NbPtSi (Pnma): theory against experiment

Volume: calculated: r²SCAN 15.19 Å³/atom; GGA-PBE 15.42 Å³/atom; HSE12 14.98 Å³/atom; PET-OMAD-S (machine-learned potential) 14.97 Å³/atom; HSE 15.04 Å³/atom; LDA 14.7 Å³/atom; PET-OMat-S (machine-learned potential) 15.4 Å³/atom; MACE-MPA-0 (machine-learned potential) 15.23 Å³/atom; r²SCAN+rVV10+SOC 15.05 Å³/atom; GGA-PBEsol 14.97 Å³/atom | expt.: 15.00 Å³/atom (diffraction)